monoclinic Ga$_8$BiGe$_3$Br$_{32}$ (C2/m, No. 12); rev-vdW-DF2 (remark: the magnetic order is undecided); net spin moment: 0.02 Bohr magnetons per atom
cubic RhPt$_7$ intermetallic (Fm$\bar{3}$m, No. 225); r²SCAN; largest atom-resolved magnetic moment: 0.84 Bohr magnetons; saturation magnetisation μ_0M_s: 0.32 T; absolute spin polarisation at the Fermi level: 13 %
orthorhombic W$_3$Cr$_5$ intermetallic (Amm2, No. 38); r²SCAN; shear modulus: 126 GPa; tensile modulus: 308 GPa
RbTlS4 (P4/nbm); r2SCAN+rVV10; average volume per atom: 25.2 Å³/atom
CsUF6 (R-3); r2SCAN+rVV10; ρ: 5.54 g cm⁻³; decomposition energy ΔE$_d$ (compound minus competing phases): -54 meV/atom; E$_{coh}$: 5.25 eV/atom
orthorhombic TbMoB$_4$ (terbium molybdenum boride) (Pbam, No. 55); HSE06; heat of formation: -0.69 eV/atom
trigonal Zr$_2$PCl$_2$ (P$\bar{3}$m1, No. 164); r2SCAN+D4; elongation of the Wulff shape: 1; flatness of the Wulff construction: 8.22; area fraction of the dominant facet family in the Wulff shape: 80 %; weighted surface energy γ̄ (Wulff shape): 0.21 J m-2; degree of sphericity of the equilibrium crystal habit: 0.48
rhombohedral Mn$_3$Cu$_3$Ga$_2$ intermetallic (R3m, No. 160); r²SCAN; shear modulus: 31 GPa; tensile modulus: 85 GPa
monoclinic Ni$_2$Co$_3$O$_8$ (nickel cobalt oxide) (C2/m, No. 12); r²SCAN; largest atom-resolved magnetic moment: 1.41 Bohr magnetons; saturation magnetisation μ_0M_s: 0.00 T; absolute spin polarisation at the Fermi level: 0.00 %; ferromagnetic stabilization energy relative to the lowest competing magnetic order: -10 meV per magnetic atom
tetragonal ZnYAsO (P4/nmm, No. 129); derived from a search for surface states (r2SCAN); fraction of the bulk semilocal band gap retained at the surface: 77 %
Ba2La2Se5 (Cmcm); r²SCAN; electronic part of the relative permittivity at the r²SCAN level: 5.54
rhombohedral Cs$_2$PtBr$_6$O$_{18}$ (R$\bar{3}$, No. 148); r²SCAN; heat of formation: -0.17 eV/atom
NaSbTe2 (R-3m), (10-17) surface; r2SCAN+rVV10; surface energy γ: 0.38 J m-2
orthorhombic Zn$_4$TeS$_3$ (Pmm2, No. 25); HSE06+D3; calculated direct band gap: 2.08 eV; calculated band gap including spin-orbit coupling: 2.02 eV; ρ: 4.78 g cm⁻³; decomposition energy ΔE$_d$ (compound minus competing phases): 39 meV/atom
Sc2Mg2C (R-3m); r²SCAN; average volume per atom: 20.1 Å³/atom
LiMgSbO4 (Imma); HSE06; average volume per atom: 11.3 Å³/atom
tetragonal Cd$_5$OS$_4$ (I$\bar{4}$, No. 82); G₀W₀@r2SCAN; calculated G₀W₀ gap: 1.87 eV
orthorhombic In$_2$Ba$_2$O$_5$; G0W0 with the Wannier-Mott model (from r2SCAN) (remark: with the binding by the Wannier-Mott model); calculated E$_g$^opt (G0W0+BSE): 2.41 eV; lowest direct exciton energy (G0W0+BSE): 2.42 eV; vs lab value: optical gap = 2.94 eV (at an unstated temperature, by diffuse reflectance spectroscopy, on a polycrystal)
monoclinic Hf$_8$C$_2$O (C2/m, No. 12), point defect $\mathrm{P_{i}}$; r²SCAN; P–host binding energy for a single guest atom: 1.23 eV; relaxation volume of one P interstitial: 13.9 Å3; change in total magnetic moment of the cell on adding one P atom: 0.00 Bohr magnetons
orthorhombic Ca$_3$Bi$_2$O$_7$ (calcium bismuth oxide) (Cmc2$_1$, No. 36), (100) facet; r2SCAN+rVV10 (remark: perhaps lowered by a distortion); surface energy γ: 0.95 J m-2
BaCdS2 (Pnma), (001) surface; HSE06, as a correction to r2SCAN+rVV10 (remark: about 1.6 eV less on a face of like energy); ionisation potential at the HSE06 level: 6.46 eV; HSE06 electron affinity: 3.82 eV
In6WO12 (R-3); r2SCANh; calculated direct band gap: 3.64 eV; calculated band gap including spin-orbit coupling: 3.62 eV; ρ: 7.63 g cm⁻³; decomposition energy ΔE$_d$ (compound minus competing phases): 8 meV/atom
orthorhombic In$_2$AlN$_3$ (indium aluminum nitride) (Cmc2$_1$, No. 36); DD-RSH-CAM with spin-orbit coupling; calculated electronic band gap: 2.36 eV
CuV2O6 (P-1); r²SCAN; ρ: 3.93 g cm⁻³; decomposition energy ΔE$_d$ (compound minus competing phases): -5 meV/atom; E$_{coh}$: 5.49 eV/atom